- HgMnO<sub>3</sub> (Pm-3m): GGA-PBE maximum spin magnetic moment on a single atom 2.350 μ_B
- FeCoSi<sub>2</sub> (P2<sub>1</sub>), (100) surface plane, slab thickness = 4.4 Å: DFT-LDA maximum spin magnetic moment on a single atom 1.842 μ_B
- rutile CrO2 (P42/mnm), (001) surface, 5.8 Å film: WC maximum spin magnetic moment on a single atom 2.684 μ_B
- ferroelectric lithium metaniobate, Mo-on-Nb substitution, 1 of 8 replaced: GGA-PBEsol (remark: doubtful) maximum spin magnetic moment on a single atom 0.607 μ_B
- La2FeAlO6 (R-3): r²SCAN (remark: not the ground state) maximum spin magnetic moment on a single atom 3.934 μ_B
- beta-chromium orthophosphate: PBEsol+U (remark: not the ground state) maximum spin magnetic moment on a single atom 2.887 μ_B; vs expt.: ordered moment 2.5 μB (β, CrVO4 type, for Cr, neutron diffraction)
- L12 Pd<sub>3</sub>Fe, (111) surface plane, slab thickness = 11.0 Å: GGA-PBE maximum spin magnetic moment on a single atom 3.408 μ_B
- ordered Mo<sub>0.5</sub>W<sub>0.5</sub>PO<sub>5</sub> (P4mm): r²SCAN maximum spin magnetic moment on a single atom 1.341 μ_B, energy relative to the composition-weighted average of MoPO<sub>5</sub> and WPO<sub>5</sub> in their P4/n forms 3.329 meV atom⁻¹
- Li<sub>2</sub>FeCoO<sub>4</sub> (C2/m), (010) surface plane, slab thickness = 5.6 Å: GGA-PBEsol maximum spin magnetic moment on a single atom 3.261 μ_B
- NiN<sub>2</sub>O<sub>6</sub> (Pa-3): GGA-PBE maximum spin magnetic moment on a single atom 1.582 μ_B
- matlockite-type BaFCl (P4/nmm), neutral H interstitial, 24-atom cell: GGA-PBE (remark: doubtful) maximum spin magnetic moment on a single atom 0.658 μ_B
- ordered Hf<sub>0.5</sub>Zr<sub>0.5</sub>GeO<sub>4</sub> (I-4m2), Sb-on-Ge substitution (site 1 of 2), 1 of 6 replaced: LAK maximum spin magnetic moment on a single atom 0.202 μ_B
- MnBr2, sheet: PBE+U maximum spin magnetic moment on a single atom 4.579 μ_B
- GdYSb2 (R-3m), (11-20) surface, 4.4 Å film: r2SCAN+D3(BJ) maximum spin magnetic moment on a single atom 7.082 μ_B
- EuSrAsI (R3m), (11-20) surface plane, slab thickness = 4.5 Å: HSE maximum spin magnetic moment on a single atom 6.745 μ_B
- MnTe (manganese monotelluride) (Cmc2<sub>1</sub>): DFT-LDA maximum spin magnetic moment on a single atom 4.474 μ_B; vs expt.: MnTe (NiAs type, P63/mmc): ordered moment 5 μB (for Mn)
- rhombohedral chromic chloride, atomically thin sheet, 2-layer slab: DFT-LDA maximum spin magnetic moment on a single atom 2.878 μ_B
- HfVO<sub>4</sub>, (010) surface slab, approximately 13 Å in thickness, {110}-oriented in the parent tetragonal frame, selenium in place of the outermost oxygen: HSE maximum spin magnetic moment on a single atom 1.086 μ_B
- Ga3AlP3As (R3m), neutral Ga vacancy (site 3 of 3), 32-atom cell: revPBE maximum spin magnetic moment on a single atom 0.116 μ_B
- Sn<sub>5</sub>SiGe<sub>6</sub> (P3m1), neutral vacant Ge site (site 4 of 6), supercell of 36 atoms: GGA-PBEsol maximum spin magnetic moment on a single atom 0.000 μ_B
- NiPO3 (C2/m, no. 12), 2D slab, 2 layers: rev-vdW-DF2 (remark: not the ground state) maximum spin magnetic moment on a single atom 1.547 μ_B
- ordered ZnS<sub>0.5</sub>Te<sub>0.5</sub> (R3m), In-on-Zn substitution (next to 3 S and 1 Te), 1 of 14 replaced: GGA-PBEsol maximum spin magnetic moment on a single atom 0.223 μ_B
- Na<sub>2</sub>MnCl<sub>4</sub> (Pbam): GGA-PBE maximum spin magnetic moment on a single atom 4.367 μ_B
- LiCoF4 (P21/c): WC (remark: not the ground state) maximum spin magnetic moment on a single atom 3.077 μ_B; vs expt.: ordered moment 3.62 μB (for Co, 2 K, neutron powder diffraction)
- In2Ga5As7 (P1), neutral As-on-Ga antisite (site 3 of 5), 28-atom cell: r²SCAN maximum spin magnetic moment on a single atom 0.008 μ_B
- calcite-type aluminium orthoborate, Sn-on-Al substitution, 1 of 8 replaced: GGA-PBE (remark: doubtful) maximum spin magnetic moment on a single atom 0.422 μ_B
- ordered Ge<sub>0.5</sub>Si<sub>0.5</sub>CrTe<sub>3</sub> (R3): HSEsol maximum spin magnetic moment on a single atom 3.320 μ_B
- Y<sub>4</sub>Sc<sub>4</sub>Si<sub>4</sub>O<sub>19</sub>F (P1): PW91 maximum spin magnetic moment on a single atom 0.310 μ_B
- CoV2O6 (C2/m): PBE+rVV10L+U maximum spin magnetic moment on a single atom 2.729 μ_B; vs expt.: ordered moment 4.77 μB (for Co, 4 K, neutron powder diffraction)
- ordered PbZr<sub>0.5</sub>Ti<sub>0.5</sub>O<sub>3</sub> (Pmm2), P-on-O substitution (next to 2 Zr), 8.33% P-doped: PW91 maximum spin magnetic moment on a single atom 0.508 μ_B
- MnO (manganous oxide), (001) surface slab, ~11 Å thick, outermost Mn replaced by Cu: GGA-PBE (remark: doubtful) maximum spin magnetic moment on a single atom 4.177 μ_B
- Zn<sub>6</sub>SSe<sub>5</sub> (P3m1), neutral interstitial Zn, supercell of 48 atoms: DFT-LDA maximum spin magnetic moment on a single atom 0.012 μ_B